Calculated properties

tetragonal BaPd₂Zn₂(103) (I4/mmm) | RPBE (remark: on (103), next to Ba and Pd, at a higher saddle than the lowest, with the bond at 1.46 Å) | RPBE transition-state energy for O₂ dissociation: -1.88 eV
KI (Fm-3m) | r2SCAN | magnetization M: 0.00 μB/atom
rhombohedral LiCa₃OsO₆ (R-3c), ion: Cu, by: interstitial, directions: 1 | a search for hops corrected in HSE06 (with a learned potential, which alone relaxed some or all structures) | HSE06-calculated migration energy Em of Cu_i along the easiest route: 0.74 eV
monoclinic Nb₂₄Si₄₈N (C2), spin-unpolarized | r2SCAN | theoretical density: 5.65 g cm⁻³ | cohesive energy Ec: 5.75 eV per atom | density of states at the Fermi energy: 0.354 per eV per atom
hexagonal Sc₂GeN (P6₃/mmc) | r2SCAN | bulk elastic modulus: 131 GPa
orthorhombic Tb₂NiRh₂(131) (Cmce), spin-unpolarized | r2SCAN | surface energy γ: 1.46 J/m2
RbPt5Ge2 (Immm), (103) surface | r2SCAN | surface energy γ: 0.83 J/m2
tetragonal Y₂BiO₂ (I4/mmm) | r2SCAN | surface energy of the most stable facet and termination: 0.85 J/m2 | Φ (lowest-energy face, lowest-energy termination): 3.41 eV
orthorhombic Y₅Ir₂Te₂ (Cmce) | r2SCAN (remark: the magnetic order is undecided) | magnetization M: 0.11 μB/atom
orthorhombic BiSbS₃ (Pnma) | r2SCAN+D4 | bulk elastic modulus: 29 GPa
tetragonal Tb₅Zn₄In (P4/mmm) | r2SCAN | formation energy from the elements: -0.44 eV per atom
orthorhombic Y₄BiSe₂ (Cmcm), neutral selenium vacancy defect | r2SCAN+rVV10 | total magnetic moment difference (cell with one vacancy minus perfect cell): 0.00 μB
monoclinic Ag₁₆CuHg₈Sn₇Se₈S₂₄ (Cm) | r2SCAN+rVV10 | cell volume per atom: 24.7 Å³ per atom
tetragonal SrCu₂Sb₂ (P4/nmm) | r2SCAN | theoretical density: 6.79 g cm⁻³ | formation energy ΔEcp relative to the most competing phases: -2 meV per atom | cohesive energy Ec: 3.44 eV per atom | density of states at the Fermi energy: 0.29 per eV per atom
Mg2Ir5ZnB2 (P4/mbm), (310) surface | r2SCAN | surface energy γ: 2.18 J/m2
MgFe2O4 (Fd-3m) | r2SCAN+U | calculated minimum direct band gap: 1.99 eV
monoclinic SrAu₁₁In (C2/m) | r2SCAN (remark: −1.93 eV on another face) | DFT-r2SCAN HCOO adsorption energy: -2.14 eV
trigonal Zn₅Te₄Se (P3m1) | G0W0 with spin-orbit coupling | calculated energy band gap: 1.49 eV
triclinic Y₃₅ScMo₆O₇₂ (P1) | r2SCAN | magnetization M: 0.00 μB/atom
zircon-type scandium orthoarsenate(100) (I4₁/amd) | band alignment (HSE06, as a correction to r2SCAN+rVV10) | limiting carrier injection barrier from rutile TiO₂ (HSE06): 0.93 eV | HSE06 hole injection barrier from rutile TiO₂: 0.93 eV | HSE06 conduction band offset at the most stable surface relative to rutile TiO₂: 1.72 eV
monoclinic NaAgCl₄ (P2₁/c) | r2SCAN+rVV10 | magnetization M: 0.00 μB/atom
rhombohedral SrPm₄S₅ (R-3m) | r2SCAN | formation energy from the elements: -2.34 eV per atom
orthorhombic YCd₃ (Cmcm) | PBEsol | theoretical density: 7.87 g cm⁻³ | formation energy ΔEcp relative to the most competing phases: -22 meV per atom | density of states at the Fermi energy: 0.49 per eV per atom
trigonal MgZnSeS (P3m1) | a hybrid's calculation of manganese's light (HSE06 ΔSCF on r2SCAN+U's structure, scaled to measurement) | emission energy Eem of Mn²⁺: 2.219 eV
tetragonal CaLa₂Bi₂ (I4/mmm) | r2SCAN+rVV10 | formation energy from the elements: -1.05 eV per atom
TaNi2 (Fd-3m), no spin | r2SCAN | formation energy from the elements: -0.22 eV per atom
monoclinic Cd₂Si₂As₃P (C2) | HSE06 | calculated minimum direct band gap: 1.73 eV | calculated band gap in the presence of spin-orbit coupling: 1.69 eV | theoretical density: 4.79 g cm⁻³ | formation energy ΔEcp relative to the most competing phases: 3 meV per atom
tetragonal SrTcP (P4/nmm) | r2SCAN+rVV10 | modulus of elasticity in shear: 18 GPa | tensile modulus: 48 GPa
tetragonal Ag₈Cu₈Hg₈Ge₇MoS₃₂ (I-4) | r2SCAN | cell volume per atom: 21.5 Å³ per atom
orthorhombic AgZnInTe₃ (C222₁) | a search for surface states (r2SCAN) (remark: may differ on a face or cut of like energy) | calculated total in-gap energy width of surface states: 0.00 eV | calculated extent of occupied surface states into the band gap: 0.00 eV | calculated in-gap extent of unoccupied surface states below the bulk CBM: 0.00 eV
monoclinic MgAl(HAsO₄)(AsO₄)·2H₂O (P2₁) | r2SCAN+rVV10 | magnetization M: 0.00 μB/atom
rock-salt yttrium monocarbide, spin-unpolarized | r2SCAN | calculated energy band gap: 0.00 eV